[BLYP] K3As5O9 in P31m: harmonic mean of the directional hole effective masses = 2.048 mₑ
[r2SCAN] A15 Ti₃Au, (001)-plane biaxial strain: +1.6%: density = 8.410 g/cm3, mean nearest-neighbour distance = 2.621 Å, min. Ti–1NN distance = 2.517 Å, d_max from Ti to its first coordination shell = 3.155 Å, out-of-plane strain ε_⊥ for the (001) orientation = -1.066 %
[LDA] Al3PN2 in Cmc21, -4.5% uniaxial strain along [001] (remark: doubtful): harmonic mean of the directional hole effective masses = 0.911 mₑ
[PBE] Nd7Ni5In6Ge3 in P-6: heat of formation = -0.61 eV/atom
[GFN1-xTB (tight binding)] GeSi₉ in #44, under +4.5% shear between [100] and [001]: total energy per atom referenced to zero strain = 7.950 meV/atom, shear stress = 2.523 GPa
[vdW-DF-C09] CrPC in #166, pressurized to 2 GPa: cell volume per atom = 10.5 Å³/atom
[PBEsol] GaScN2 in P-4m2: heat of formation = -1.08 eV/atom
[PBE+U] EuCu₂GeSe₄ in #152: magnetization M = 0.88 μ_B/atom
[HSE06] Bi₂FeAlO₆ in #146, (11-20)-plane biaxial strain: +2.4%: max. atomic spin moment m_s = 4.185 μ_B
[PBE] PtPdTe₂Se₂ in #6, pressurized to 0.5 GPa: lattice parameter a = 5.050 Å, lattice constant b = 3.951 Å, length of lattice vector c = 6.852 Å, density = 8.680 g/cm3, mean nearest-neighbour distance = 2.614 Å, min. Se–1NN distance = 2.577 Å
[GLLB-SC] GeSiO₄ in #31: computed minimum direct band gap = 5.120 eV
[PBE] Mg₄ZrN₄ in #215, +1.5% biaxial strain in (001), no Poisson relaxation: mean nearest-neighbour distance = 2.141 Å, min. N–1NN distance = 2.125 Å, d_max from N to its first coordination shell = 2.197 Å
[PBE] TiTaMo2 in Fm-3m: lattice parameter a = 6.401 Å, density = 10.65 g/cm3, mean nearest-neighbour distance = 2.772 Å
[PET-OMat-S (machine-learned potential)] PtPdSi₂ in #26: compression modulus = 159 GPa
[LDA] L12 trinickel aluminide: magnetization M = 0.13 μ_B/atom; vs measured: saturation moment per atom = 0.0563 μB (magnetization measurement)
[PBEsol] SiGe in #6: heat of formation = 0.02 eV/atom
[HSE06@PBE] CdSn₅O₆ in #8: computed E_gap = 0.87 eV
[PBEsol] W4Mo3 in Fmm2, -1.5% biaxial strain in the (001) plane: cell volume per atom = 15.3 Å³/atom
[PBEsol] K₄HgAs₂ in #166: cell volume per atom = 37.3 Å³/atom; vs measured: volume = 37.93 Å³/atom (diffraction)
[PET-OMAD-S (machine-learned potential)] fluorite-type mercury(II) fluoride, at the lattice parameters of CdF₂: longitudinal sound velocity v_l (polycrystalline) = 4.286 km/s, transverse sound velocity v_t of the polycrystalline aggregate = 1.330 km/s, elastic Debye temperature θ_D = 191.6 K
[PET-OMat-S (machine-learned potential)] Pd3Fe in C2/m: wavenumber of the lowest-lying optical phonon at the Brillouin zone centre (negative if imaginary) = 105.0 cm^-1
[PBEsol] RbFeCl₃ in #194, (0001)-plane biaxial strain: -2%: magnetization M = 0.80 μ_B/atom
[PBE] ZnCdPb4O6 in Cm: density = 6.910 g/cm3, mean nearest-neighbour distance = 2.185 Å, lattice parameter a = 12.16 Å, lattice constant b = 5.808 Å, length of lattice vector c = 7.686 Å, β (conventional cell) = 102.5 deg
[PBE+SOC] KBiTi₂O₆ in #225, pressurized to 2 GPa (remark: doubtful): average electron effective mass = 0.34 mₑ